First-principles data

Compound & Symmetry & measured & Functional & Remark & Result \\
\hline
TiVNi & I4mm, #107 & - & HSE06 hybrid DFT & - & density of states within about 0.2 eV of the Fermi level 0.704 states/eV per atom; mean Fermi velocity 3.285 10⁵ m/s \\
bismuth selenobromide & P21/m, #11 & BiSeBr (Pnma): highest zone-centre phonon = 180 cm⁻¹ (film, Raman) & rVV10 & without LO-TO splitting & top optical phonon 171 cm-1 \\